Calculated properties

Crystal & Symmetry & System & Method & Remark & Result & measured \\
\hline
TiSi & Cmmm, No. 65 & (100)-oriented surface, 9.1 Å film & PET-OMAD-S (machine-learned potential) & - & surface energy per unit area 1.66 J m⁻² & - \\
CsGaS₂-mC16 & - & (001)-oriented surface, 8.3 Å film & HSE06@PBE & - & valence band maximum below the vacuum level 6.06 eV & - \\
In₂Al₃P₅ & Cm, No. 8 & V_P (q = 0) defect (site 1 of 3), 30-atom cell & PBEsol & - & mean radial shift ⟨Δr⟩ of the defect's first neighbours (negative if inward) -0.186 Å; displacement d_max of the most displaced host atom 0.809 Å & - \\
Mo & - & - & PBE & - & cell volume per atom 15.8 Å3/atom & volume = 15.59 Å³/atom (diffraction) \\
Si3C2Ge & C2 & - & PET-OMat-S (machine-learned potential) & - & cell volume per atom 13.6 Å3/atom & - \\
Sn₃GeS₇Se & P3m1, No. 156 & - & PBEsol+D3 & doubtful: it includes the strain energy of another functional's geometry & enthalpy of mixing ΔH_mix from the P3m1 end members Sn₄S₇Se and Ge₄S₇Se 25.48 meV per atom & - \\
ZrTa2Ga9 & C2/m & - & PET-OMat-S (machine-learned potential) & - & cell volume per atom 16.5 Å3/atom & - \\
TaNbV₂O₁₀ & P1, No. 1 & - & TPSS & doubtful: it includes the strain energy of another functional's geometry & enthalpy of formation -2.45 eV per atom & - \\
In₅P₂As₂Sb & I-4m2, No. 119 & (100)-oriented surface, 6.4 Å film & PBE & - & E_vac − E_CBM 4.44 eV & - \\
LiIn & Pm-3m & (110) surface, 9.4 Å film & LDA & doubtful & density of states N(E) averaged over approximately EF ± 0.2 eV 0.289 states/eV per atom & - \\
Cu & - & Nᵢ (q = 0) defect, 27-atom cell & r2SCAN & - & density of states N(E) averaged over approximately EF ± 0.4 eV 0.297 states/eV per atom & - \\
InBiGaAlSb₄ & I-4, No. 82 & (100)-oriented surface, 12.8 Å film & MACE-MPA-0 (machine-learned potential) & - & surface energy per unit area 0.35 J m⁻² & - \\